| Crystal | Space group | Case | Functional | Remark | Result | lab value |
|---|---|---|---|---|---|---|
| CaGeTe2 | Fd-3m | - | WC | - | median optical transition energy E$_{med}$ 3.103 eV | - |
| Pt3NiZn | Cmcm | spins ferromagnetic | r2SCAN meta-GGA | - | a-axis lattice constant 3.905 Å; lattice parameter b 18.33 Å; c-axis lattice parameter 3.915 Å; volumetric mass density 16.82 g/cc; average nearest-neighbor distance 2.630 Å | - |
| SrBa$_2$YTe$_4$ | P2/m, monoclinic | - | r2SCAN meta-GGA | - | ΔE$_f$ -1.93 eV/atom | - |
| In$_4$GaScSb$_6$ | Pmm2, orthorhombic | - | vdW-DF | doubtful: the gap is so narrow that the bands may be inverted | orientationally averaged effective hole mass (harmonic average) 0.189 m_0 | - |
| C$_{30}$H$_{12}$O$_4$ | P$\bar{1}$, triclinic | under 8 GPa pressure | rVV10 | - | cell volume per atom 7.7 Å³ per atom | C30H12O4 (P-1) at ambient pressure: volume = 9.64 Å³/atom (100 K, diffraction) |
| Sr$_2$CdPBi | Cmc2$_1$, orthorhombic | at the lattice parameters of Ca$_2$CdPBi | HSE06 hybrid DFT | - | calculated minimum vertical band gap 0.777 eV; median optical transition energy E$_{med}$ 3.821 eV | - |
| HgIn$_4$P$_4$Se | R3m, rhombohedral | - | r2SCAN meta-GGA | - | cell volume per atom 26.4 Å³ per atom | - |
| Lu$_3$TiSn$_2$N$_2$ | P3m1, trigonal | - | PBEsol+DMFT | - | maximum PM-phase persistent d-shell moment 0.204 μ_B; maximum equal-time d-shell moment 1.581 μ_B; quasiparticle mass enhancement 1/Z 1.125 | - |
| Cr$_4$CN | I$\bar{4}$m2, tetragonal | - | PBEsol+DMFT | - | maximum PM-phase persistent d-shell moment 0.390 μ_B; maximum equal-time d-shell moment 2.037 μ_B; quasiparticle mass enhancement 1/Z 1.476 | - |
| Gd$_2$NiZn$_3$ | Pmm2, orthorhombic | ε_[010] = -0.75%, uniaxial | DFT (PBEsol) | - | electronic DOS in a window of about ±0.2 eV centered on the Fermi energy 0.814 states/eV per atom; spin polarization P close to the Fermi level 1.57 %; largest single-site spin moment (m$_{max}$) 6.846 μ_B; strain-induced change in total energy 0.352 meV per atom; σ$_{uniaxial}$ (tensile > 0) -0.575 GPa | - |
| Ti2C | P-3m1 | - | HSE06 hybrid DFT | - | cell volume per atom 13.1 Å³ per atom | - |
| LaRu$_2$Si | Cmcm, orthorhombic | - | optPBE-vdW | - | cell volume per atom 19.4 Å³ per atom | - |
| C$_6$H$_8$P$_8$S$_8$ | C2/m, monoclinic | under 3 GPa pressure | HSE06+D3(BJ) | - | electronic DOS in a window of about ±0.4 eV centered on the Fermi energy 0.118 states/eV per atom | - |
| RuAs4 | C2221 | - | HSE06 hybrid DFT | - | volumetric mass density 7.150 g/cc; average nearest-neighbor distance 2.414 Å; a-axis lattice constant 5.500 Å; lattice parameter b 11.23 Å; c-axis lattice parameter 6.026 Å; average of the 4 shortest interatomic distances from the As site 2.470 Å | - |
| alpha-YDS | P$\bar{1}$, triclinic | ε_[001] = -0.5%, uniaxial | DFT (PBEsol) | - | calculated minimum vertical band gap 4.900 eV | - |
| Sb3Te4 | P63/m | - | DFT-LDA | doubtful: it relaxed to a cell whose proportions differ from the given one's by over 8% | ΔE$_f$ 0.06 eV/atom | - |
| CeRhCoSnSi | Imm2, orthorhombic | - | SevenNet-0 (machine-learned potential) | - | bulk modulus B$_0$ 92 GPa | - |
| K$_4$HF$_3$ | Pm$\bar{3}$m, cubic | - | DFT (PBEsol) | - | orientationally averaged effective hole mass (harmonic average) 1.204 m_0; VRH shear modulus G 16.45 GPa; polycrystalline Young's modulus (Hill) 41.32 GPa; C11 59.93 GPa; C12 12.36 GPa | - |
| Zr$_2$CoSi$_3$ | P6$_3$/mmc, hexagonal | - | revTPSS | doubtful: it includes the strain energy of another functional's geometry | ΔE$_f$ -0.85 eV/atom | - |
| Be$_2$Ag$_4$SiGeSe$_8$ | Amm2, orthorhombic | - | PET-MAD-S 1.6 (machine-learned potential) | - | ΔE$_f$ -0.41 eV/atom | - |
| CaSnF$_6$ | Fm$\bar{3}$m, cubic | - | r2SCAN meta-GGA | - | ΔE$_f$ -3.32 eV/atom | - |
| TiSnTe4 | Cmc21 | on the lattice of HfSnTe4 | r²SCAN+rVV10 | - | calculated bandgap energy 0.24 eV | - |
| Au$_3$SO$_4$F | P$\bar{4}$3m, cubic | - | DFT (PBEsol) | without LO-TO splitting | highest phonon wavenumber at q = 0 (without LO–TO splitting) 925 1/cm | - |
| CoAg2AuIn2 | P-4m2 | on the lattice of CoPd2AuIn2 | r2SCAN meta-GGA | - | electronic DOS in a window of about ±0.2 eV centered on the Fermi energy 0.399 states/eV per atom | - |
| Ti2Br5Cl | Amm2 | - | HSE06+D3(BJ) | - | cell volume per atom 26.2 Å³ per atom | - |
| TiZr$_2$C$_2$ | Immm, orthorhombic | +3% (001) biaxial strain, out-of-plane dimension fixed | HSE12 | - | electronic DOS in a window of about ±0.2 eV centered on the Fermi energy 0.373 states/eV per atom; strain-induced change in total energy 35.54 meV per atom; average in-plane stress (tensile positive) 12.46 GPa | - |
| C20H16Br2 | P-1 | +0.75% biaxial strain in the (001) plane | DFT-LDA | - | calculated bandgap energy 3.26 eV | - |
| AuCl3 | P21/c | +3% biaxial strain in the (001) plane | rev-vdW-DF2 | doubtful | orientationally averaged effective hole mass (harmonic average) 2.304 m_0 | - |
| Rb$_2$Se$_5$ | C2/m, monoclinic | - | WC | - | m$_e$* 0.28 m_0 | - |
| Ti$_4$WC$_2$N$_3$ | R3m, rhombohedral | - | r2SCAN meta-GGA | doubtful: it includes the strain energy of another functional's geometry | ΔE$_f$ -1.21 eV/atom | - |
| Cd$_3$Be$_5$S$_4$Se$_4$ | P3m1, trigonal | under 16 GPa pressure | HSE06 hybrid DFT | - | cell volume per atom 16.5 Å³ per atom | - |
| BeCd2SSe2 | Cm | - | DFT (PBEsol) | doubtful | average ε$_∞$ 6.844; zero-frequency electronic refractive index (directional average) 2.616 | - |